Computed values

PET-OMat-S (machine-learned potential) gives bcc iron (at 4 gigapascals) a volume of 11.0 Å³/atom. In the lab, Fe (Im-3m) at ambient pressure shows a volume of 11.64 Å³/atom (10 K, diffraction).